According to DFT-HSE06, RbNaGe2O5 (Pna2_1, #33) has a calculated band gap of 4.83 eV.

At the DFT-HSE06 level, MgV2O6·2H2O (C2/m, #12) shows a calculated band gap of 4.38 eV.

According to DFT-PBEsol, Ni8IrAl8Si2 (R-3m, #166) has a calculated band gap of 0.00 eV.

At the an optimally tuned hybrid with spin-orbit coupling level, Ga2Al4O9 (P-3c1, #165) shows a calculated band gap of 7.97 eV.

At the DFT-r2SCAN level, La6Nb5SiO24 (P-1, #2) shows a calculated band gap of 0.82 eV.

At the r²SCAN+rVV10 level, Na2LuBiTe4 (Imma, #74) shows a calculated band gap of 1.56 eV.

According to DFT-HSE06, KGaHf2O6 (Cmcm, #63) has a calculated band gap of 5.61 eV.

At the DFT-HSE06 level, KRhSe2 (R-3m, #166) shows a calculated band gap of 1.81 eV.

At the HSE06+D3 level, PbThO4 (Pca21) shows a calculated band gap of 2.24 eV.

According to r²SCAN+rVV10, Na3Sn2GeP3 (Cm, #8) has a calculated band gap of 0.66 eV.

According to DFT-r2SCAN, Os5Si4 (R-3m) has a calculated band gap of 0.00 eV.

At the DFT-HSE06 level, MgMo3S4 (P-1) shows a calculated band gap of 2.06 eV.

At the DFT-HSE06 level, bismuth dioxide (C2/c, #15) shows a calculated band gap of 2.35 eV. In experiments on BiO2 (C2/c), the optical gap is 2.0 eV (at an unstated temperature).

According to DFT-r2SCAN, Ba3Al12S20 (Pmn2_1, #31) has a calculated band gap of 3.05 eV.

According to G0W0 with spin-orbit coupling, arsenic(V) oxide (P4_12_12, #92) has a calculated band gap of 4.73 eV.

At the HSE06+D3 level, InAsSe3 (Cmc2_1, #36) shows a calculated band gap of 1.15 eV.

According to DFT-HSE06, LuOs2SiC (Cmcm) has a calculated band gap of 0.00 eV.

At the DFT-HSE06 level, BeSnAs2 (Pna2_1, #33) shows a calculated band gap of 1.06 eV.

At the DFT-r2SCAN level, MgBeAl3BO8 (Pmn2_1, #31) shows a calculated band gap of 7.21 eV.

At the DFT-HSE06 level, NaBi4ReO10 (P-1, #2) shows a calculated band gap of 2.50 eV.

According to r²SCANh, Ga26PbGeAs26 (R3m, #160) has a calculated band gap of 1.23 eV.

At the r²SCANh level, Ag8Cu7InAl16S32 (Cm, #8) shows a calculated band gap of 1.80 eV.

According to DFT-HSE06, AlIrTa2O8 (P-42_1m, #113) has a calculated band gap of 2.90 eV.

At the r²SCAN+rVV10 level, Cs2Cu2SnSe4 (Ibam, #72) shows a calculated band gap of 1.06 eV.